* Zr2CN in Pmmn: HISS calculated energy band gap 0.0 eV
* ScCd3AlO6 in R3m, at 8 GPa: LDA calculated energy band gap 0.7 eV
* ZrSnS4 in P2/m: SOGGA (remark: doubtful: it includes the strain energy of another functional's geometry) formation energy per atom -0.9 eV atom⁻¹
* InGaS2 in Pmn21, -2.4% uniaxial strain along [010]: r2SCAN a-axis lattice constant 3.787 Å, cell length b 9.893 Å, unit-cell edge length c 4.986 Å, volumetric mass density 4.421 g/cc, average distance from each atom to its closest neighbor 2.411 Å, shortest bond length from S to its first coordination sphere 2.315 Å
* In2Ga2N3Sb in Amm2: PBEsol (remark: without LO-TO splitting) highest-frequency Γ mode without LO–TO splitting 519 1/cm
* MgCdSSe in Pmm2, +0.8% biaxial strain in the (010) plane: r2SCAN lowest Γ-point phonon frequency excluding acoustic modes (imaginary reported as negative) 66.81 1/cm, direction-averaged lattice contribution to the thermal conductivity at 300 K 9.732 W m-1 K-1, isotropic average of the lattice thermal conductivity tensor at 300 K in the absence of isotopic disorder 10.13 W m-1 K-1
* β-SrBr2 in Fm-3m: HSE06 mean atomic volume 34 Å³/atom [lab value: SrBr2 (P4/n): volume = 32.22 Å³/atom (diffraction)]
* Mg2Hg2SeTe3 in P3m1: PBEsol formation energy per atom -0.5 eV atom⁻¹
* Sn3GeS6Se2 in P3m1: r2SCAN+rVV10 lowest Γ-point phonon frequency excluding acoustic modes (imaginary reported as negative) 16.98 1/cm
* K4Se3S in P3m1: MS2 mean atomic volume 33 Å³/atom
* AuRhO2 in P63/mmc: rSCAN (remark: doubtful: it includes the strain energy of another functional's geometry) formation energy per atom -0.6 eV atom⁻¹
* Al3GaS6 in P1: PET-OMat-S+D3(BJ) (machine-learned potential) shear modulus (VRH average) 28.02 GPa, VRH-averaged elastic modulus E 67.88 GPa, highest zone-center phonon frequency of the computed cell 502.8 1/cm, excess enthalpy over a mechanical mixture of Cc Ga2S3 and Cc Al2S3 1.771 meV per atom, Poisson's ratio (Hill) 0.211, longitudinal wave velocity of the polycrystalline aggregate 5.314 km/s